orthorhombic tridymite (silica) (C2221, #20) by PET-OMAD-S (machine-learned potential) -> cell volume per atom 15.3 Å³ per atom; vs measured: volume = 15.08 Å³/atom (diffraction)
monoclinic TiNbAl6 intermetallic (C2/m, #12), neutral aluminum vacancy (next to 8 Al, 3 Nb and 1 Ti), 24 atoms per supercell, pure elements as reference by PET-OMAD-S (machine-learned potential) -> defect formation energy 2.36 eV
W2Mo2S5Se3, iodine-on-selenium substitution (site 2 of 3) in a sheet, with 16.7% iodine by DFT-PBEsol (remark: doubtful) -> E_vac − E_CBM 3.69 eV
rhombohedral AlInGa2O6 (aluminum indium gallium oxide) (R3, #146), neutral indium-on-aluminum antisite defect, 40 atoms per supercell, pure elements as reference by r2SCAN+D3(BJ)-ATM -> defect formation energy 4.21 eV
fluorite-type PtSn2 (111), 7.6 Å slab by DFT-PBE -> E_surf 0.48 J m-2
hexagonal MoPI (P63mc, #186), 2D form, 1L nanosheet by DFT (LDA) (remark: doubtful) -> electron work function 5.00 eV
sillimanite (Al2SiO5), nitrogen-on-oxygen substitution (next to 1 Si), 1 out of 20 by mBJ -> total magnetic moment per cell 1 μB, highest spin moment of any atom 0.603 μB
Heusler Co2MnGa (Fm-3m, #225), neutral gallium-on-cobalt antisite defect, 32 atoms per supercell, pure elements as reference by DFT (LDA) (remark: doubtful: it includes the strain energy of another functional's geometry) -> defect formation energy 0.73 eV
tetragonal indium monotelluride (101), 8.3 Å slab by DFT-PBE -> ionization energy 4.47 eV
Al2O3 (Pnnm), (010) surface, 9.7 Å film by DFT-PBE -> mean nearest-neighbour (NN) spacing 1.719 Å, vertical distance between the film's topmost and bottommost nuclei 9.134 Å, shortest interatomic distance 1.687 Å
trigonal Ni2Ga3 intermetallic (P-3m1, #164), (0001) surface plane, 4.9 Å slab by DFT-PBE -> E_surf 1.27 J m-2
TiVO4 (I-4m2), (100) surface, 5.6 Å film by CHGNet 0.3.0 (machine-learned potential) -> E_surf 0.41 J m-2
tetragonal divanadium nitride (V2N) (I41/amd, #141), (110) surface plane, 4.2 Å slab by WC -> calculated bandgap energy 0.00 eV
m-zirconium dioxide (010), 10.4 Å slab by DFT-PBEsol -> ionization energy 3.61 eV
TiGeSi (Fdd2), (100) surface, 6.2 Å film by DFT-PBEsol -> electron work function 4.08 eV
monoclinic In3Ga4AlP8 (indium gallium aluminum phosphide) (Pm, #6), zinc-on-gallium substitution (site 2 of 4), 1 out of 8 by SevenNet-0 (machine-learned potential) -> substitutional energy 0.41 eV
trigonal CoAgCu2Al6 intermetallic (P3m1, #156), cadmium-on-copper substitution (next to 3 Ag and 8 Al), 1 out of 6 by MACE-MPA-0 (machine-learned potential) -> substitutional energy 1.68 eV
GaAl2Sb3 (gallium aluminum antimonide), (11-20)-oriented film, ~9 Å thick ({110} of the parent cubic lattice) by HSE06@PBE -> calculated bandgap energy 1.19 eV
rhombohedral Sb2STe2 (R3m, #160), 2D form, layer count 2 by PBE0@PBE (remark: doubtful) -> ionization energy 6.07 eV
orthorhombic Na2MnCl4 (sodium manganese chloride) (Pbam, #55), (010) surface plane, 5.9 Å slab by DFT-PBEsol -> E_surf 0.26 J m-2
hexagonal TiMoS4 (titanium molybdenum sulfide) (P-6m2, #187), chlorine-on-sulfur substitution (next to 3 Mo), with 25% chlorine by DFT-r2SCAN (remark: doubtful) -> mean density of states in a window of roughly ±0.4 eV centred on E_F 0.597 states/eV per atom
trigonal MoVS4 (molybdenum vanadium sulfide) (P-3m1, #164), neutral vanadium vacancy, 48 atoms per supercell, pure elements as reference by PBE+D3(BJ) -> defect formation energy 5.34 eV
rutile MgF2 (P42/mnm), (110) surface, 9.8 Å film by r2SCAN+D4 -> ionization energy 9.21 eV
L12 LaPb3 (Pm-3m, #221) by r2SCAN+SOC -> mean density of states in a window of roughly ±0.4 eV centred on E_F 0.522 states/eV per atom